DFT results

Compound	Space group	System	Functional	Remark	Result	experiment
Pca2_1 ZrO2:(Gd,Sc) with 3.12% Gd and 3.12% Sc on the cation sublattice and 1.56% charge-compensating V_O on the O sublattice	-	unstressed, disorder represented by a single Zr30GdScO63 quasirandom cell	PBEsol	not checked against measurements	cell parameter a 5.259 Å; b lattice parameter 5.063 Å; c-axis lattice constant 5.094 Å	-
wurtzite Al0.67Sc0.33N alloyed with Zn and Hf at 2.08% and 2.08% of the cation sites, respectively	-	unstressed, disorder represented by a single Al30Sc16HfZnN48 quasirandom cell	r²SCAN+rVV10	not checked against measurements	cell parameter a 3.277 Å; c-axis lattice constant 4.996 Å	-
Hf5ZnSb3	P63/mcm	-	r2SCAN	-	unit-cell edge length a 8.557 Å; c lattice constant 5.749 Å	a = 8.514, c = 5.747 Å (Hf5Sn3Cu type)
AlN with 8.33% cation-site Ga doping in the layered-hexagonal (h-BN-type) phase, layers held planar	-	unstressed, disorder represented by a single Al44Ga4N48 quasirandom cell	PBEsol	-	cell parameter a 3.302 Å; c-axis lattice constant 4.186 Å	-
Ruddlesden-Popper Sr3Hf2O7	-	stress-free, space group Cmc21, the ideal Ruddlesden-Popper cell's axes a ≤ b	r²SCAN+rVV10	-	lattice parameter along the a axis 4.079 Å; b-axis lattice constant 4.079 Å; c lattice parameter 20.845 Å; volume per formula unit 173.37 Å3	-
TiO2:Hf (rutile, 1 Hf_Ti in 8 f.u.)	-	P1 structure, (101) film constrained to the MoO2 lattice, directions refer to the ideal rutile unit cell	PBEsol	not checked against measurements; for one orientation of the dopants	lattice parameter along the a axis 4.644 Å; b-axis lattice constant 4.846 Å; c lattice parameter 2.954 Å; volume per formula unit 33.21 Å3; maximum absolute deviation of the lattice angles α, β, γ from 90° 1.8 degrees	-
w-GaN:Sc with Sc at 33.3% of cation sites	-	unstressed, disorder represented by a single Ga32Sc16N48 quasirandom cell	PBEsol	-	cell parameter a 3.299 Å; c-axis lattice constant 5.192 Å	-
hcp Ca	P63/mmc	-	PBEsol	-	unit-cell edge length a 3.849 Å; c lattice constant 6.357 Å	a = 3.98, c = 6.52 Å (β, hcp)
AuTe2Cl	Cmcm	axes a < c < b	r2SCAN	without dispersion, so weakly bound layers or chains may lie too far apart	unit-cell edge length a 4.063 Å; b lattice parameter 12.204 Å; c lattice constant 8.883 Å	a = 4.02, b = 11.867, c = 8.773 Å (diffraction, on the paper's own axes)
w-Al0.75Sc0.25N:Gd with Gd at 2.08% of cation sites	-	unstressed, disorder represented by a single Al35Sc12GdN48 quasirandom cell	PBEsol	not checked against measurements	cell parameter a 3.239 Å; c-axis lattice constant 5.011 Å	-
SrMg	Pm-3m	-	PBEsol	-	unit-cell edge length a 4.130 Å	-
NiCuSb2	P-3m1	-	RPBE	-	unit-cell edge length a 4.143 Å; c lattice constant 5.206 Å	a = 4.051, c = 5.138 Å (diffraction)